Computed values

At the HSE06 hybrid DFT level, calcite-type GaBO3 in R-3c, #167 shows a formation energy of -2.23 eV per atom.

According to r²SCAN, for the best-conducting or the mean polarisation, rock-salt YSb in Fm-3m (remark: above a zero of ε1 at 0.53 eV that is too damped to count) has an energy of the lowest plasmon for the best-conducting or the mean polarisation of 14.92 eV.

According to r2SCAN meta-GGA, fluorite-type AuGa2 has a shear modulus of 19 GPa and a Young's modulus of 53 GPa.

At the Boltzmann equation in r²SCAN, with S's mass set to 43.1 level, PdS (palladium sulfide) in P42/mmc, #131 (temperature: 300, mass of: S, mass: 43.1) (remark: without scattering by electrons) shows a mean lattice thermal conductivity at 300 K by the Boltzmann equation in r2SCAN, with one element's mass changed of 37.58 W/(m K), a lattice thermal conductivity in its best direction at 300 K by the Boltzmann equation in r2SCAN, with one element's mass changed of 40.90 W/(m K), a lattice thermal conductivity in its worst direction at 300 K by the Boltzmann equation in r2SCAN, with one element's mass changed of 30.94 W/(m K), a ratio of the best direction's lattice thermal conductivity to the worst's at 300 K by the Boltzmann equation in r2SCAN, with one element's mass changed of 1.32, a mean lattice thermal conductivity with one isotope of each element at 300 K by the Boltzmann equation in r2SCAN, with one element's mass changed of 40.19 W/(m K) and a lattice thermal conductivity along a at 300 K by the Boltzmann equation in r2SCAN, with one element's mass changed of 40.90 W/(m K).

At the r²SCAN+rVV10 level, the (131) intermetallic YCoGa2 surface in Cmmm, #65 shows a surface energy of 1.55 J/m².

At the r2SCAN meta-GGA level, LaCoAl4 in Pmma shows a formation energy of -0.50 eV per atom.

At the HSE06 hybrid DFT level, HgIn4As4Se in R3m, #160 shows a complexity factor of the electrons in HSE06 of 0.8, an electron mass in HSE06, in the lightest direction of 0.03 mₑ, an electron mass in HSE06, in the heaviest direction of 0.03 mₑ, a least vertical distance from the electrons' band to the next, near its edge, in HSE06 of 1.15 eV, an assured complexity factor of the electrons in HSE06 of 0.8 and an assured density-of-states mass of the electrons in HSE06 of 0.03 mₑ.

At the r2SCAN meta-GGA level, Y2BeO4 (yttrium beryllium oxide) in Pnma, #62 shows a volume of 13.0 Å³ per atom. Experiment gives it a volume of 12.98 Å³/atom (diffraction).

According to r2SCAN meta-GGA, SrHf3N4 (strontium hafnium nitride) in P63/mmc, #194 has a spin polarisation of the current, negative for the minority spin of 0.00 %, a lowest plasma frequency of any direction of 3.98 eV, a highest plasma frequency of any direction of 4.90 eV, a resistivity times mean free path of 17.1 10⁻¹⁶ Ω m², a resistivity times mean free path, along the best axis of 14.9 10⁻¹⁶ Ω m² and a resistivity times mean free path, along the worst axis of 24.5 10⁻¹⁶ Ω m².

According to r2SCAN meta-GGA, intermetallic Ti2Cu in I4/mmm, #139 has a resistivity at 300 K of 26.8 μΩ cm.

At the r²SCAN+D4 level, La2SeCl2 in R-3m, #166 shows a density of 4.80 g/cm³, an energy above competing phases of 25 meV/atom and a states at Fermi level of 0.45 per eV per atom.

According to r²SCAN+rVV10, the (112) CuAu-I ordered InGaAs2 surface in P-4m2, #115 has an ionization potential of 5.13 eV.